First-principles data

## TiMoN₂ (P-6m2, hexagonal), biaxially strained by -0.8% in the (0001) plane
LDA results
V/N: 9.4 Å3/atom

## BaPd₂PSb (P4mm, tetragonal), biaxially strained by +2% in the (001) plane
PBEsol results
electronic density of states near the Fermi level (within about 0.2 eV): 0.276 states/eV per atom

## AuSn₈Sb (C222, orthorhombic), (010) in-plane biaxial strain of +1.5%, no out-of-plane cell relaxation
PBEsol results
electronic density of states near the Fermi level (within about 0.2 eV): 0.493 states/eV per atom

## Ca₆GaN₅ (P6₃/mcm, hexagonal)
r2SCAN+D3(BJ) results
hole eff. mass (directional harmonic avg.): 2.352 m_e
modulus of rigidity (Hill average): 35.96 GPa
VRH Young's modulus: 94.05 GPa
second-order elastic constant C11: 159.7 GPa
second-order elastic constant C12: 58.25 GPa

## TiSeTe (P-6m2, hexagonal)
optB88-vdW results
formation energy per atom: -0.86 eV per atom

## CuO (P4₂/mmc, tetragonal), biaxially strained by +1.2% in the (001) plane
PBEsol results
ε⊥ (normal to the (001) plane): -0.912 %

## MgZnSiO₄ (I2₁2₁2₁, orthorhombic)
PBEsol results
longest Mg bond length in the first coordination shell: 1.970 Å

## CoAg (R-3m, rhombohedral), at 9 gigapascals
PBE results
ΔV/V: -5.941 %

## Ge₂Si (I-4m2, tetragonal), biaxially strained by -1% in the (110) plane
PBEsol results
lowest q = 0 optical phonon frequency ν_opt (minus sign if imaginary): 76.58 1/cm

## SnSiO₄ (C2, monoclinic), -0.8% [010] uniaxial strain
SevenNet-0 (machine-learned potential) results
total energy per atom referenced to zero strain: 0.135 meV atom⁻¹
σ (uniaxial, tension positive): -0.273 GPa

## VN (P63mc), +1.5% biaxial strain in the (0001) plane
PBE results
V/N: 10.9 Å3/atom
expt.: unstrained VN (Fm-3m): volume 8.79 Å³/atom (diffraction)

## TiNbRu₄IrAl₃ (Amm2, orthorhombic), biaxially strained by -1.5% in the (100) plane
r²SCAN results
lattice parameter along the a axis: 3.114 Å
lattice parameter b: 4.253 Å
lattice parameter c: 21.02 Å
theoretical density: 9.763 g cm⁻³
average nearest-neighbor distance: 2.553 Å
d_min(Ti–first shell): 2.491 Å

## TiGeO4 (Pmmm), -1% uniaxial strain along [100]
PBE results
lattice parameter along the a axis: 2.899 Å
lattice parameter b: 6.505 Å
lattice parameter c: 6.507 Å
theoretical density: 4.993 g cm⁻³
average nearest-neighbor distance: 1.922 Å
d_min(Ge–first shell): 1.903 Å

## Cd₃NSb (Pmmm, orthorhombic)
PBE results
theoretical density: 7.058 g cm⁻³
average nearest-neighbor distance: 2.474 Å
lattice parameter along the a axis: 3.408 Å
lattice parameter b: 4.637 Å
lattice parameter c: 7.042 Å
avg. NN distance at the N site (6 neighbors): 2.360 Å

## MgZnO₂ (P4/mmm, tetragonal), biaxially strained by +1.5% in the (001) plane
PBEsol results
lowest q = 0 optical phonon frequency ν_opt (minus sign if imaginary): 172.9 1/cm
mean electronic dielectric constant ε∞: 4.323
long-wavelength index of refraction (isotropic average): 2.079
birefringence Δn (ne − no): -0.011

## SnS₂, two-dimensional structure, uniaxial ε = -1.6% along the shortest lattice translation
PBEsol results
total energy per atom referenced to zero strain: 2.484 meV atom⁻¹
uniaxial membrane stress (negative in compression): -1.210 N/m